First-principles data

[LDA] WSnO5 (Pmn21, #31): calculated band gap = 0.72 eV
[LAK] MnNiF4 (Cmmm), on the lattice of FeNiF4: calculated band gap = 1.79 eV
[PBE] Al2InN3 (P3m1, #156), using the GaAl2N3 cell parameters: calculated band gap = 1.48 eV
[GW (G0W0@PBE)] PbHgSe2 (P3m1): calculated band gap = 0.71 eV
[PBE] In3YO6 (R3, #146): calculated band gap = 1.85 eV
[GLLB-SC] InAlO3 (R3), +2.25% biaxial strain in the (0001) plane, other dimensions held: calculated band gap = 4.30 eV
[LDA] 1T'-TaTe2, (001) biaxial strain, ε = +2.4%: calculated band gap = 0.00 eV; vs experiment: unstrained TaTe2 (C2/m): band gap = 0 eV (metallic, no gap)
[PBE+D3(BJ)] Ga4Se3S (P3m1, #156): calculated band gap = 0.96 eV